First-principles data

chalcopyrite AgGaTe<sub>2</sub>, -0.5% uniaxial strain parallel to [110]; PBEsol; volume 30 Å³/atom [expt.: unstrained AgGaTe2 (I-42d): volume = 29.51 Å³/atom (diffraction)]